Computed values

[Stillinger-Weber (force field)] ordered HgTe0.25S0.75 (space group P-43m): shear modulus (VRH average) = 20.74 GPa, VRH Young's modulus = 55.84 GPa, ω_max(Γ) of the simulation cell = 338.8 1/cm, E_mix (ref. HgTe and HgS, both F-43m) = 19.85 meV per atom, Poisson's ratio (Hill) = 0.346, polycrystalline longitudinal sound velocity = 3.346 km s⁻¹
[DFT-PBEsol] LuN (space group Fm-3m): atomic volume = 13.1 Å³ per atom [experiment: volume 13.53 Å³/atom (diffraction)]